How well do first-principles methods describe NH4Zn(HPO4)(H2PO4) (P21/c)?

Volume: calculated: r2SCAN+rVV10 9.62 Å³/atom | measured: 10.29 Å³/atom (298 K, diffraction)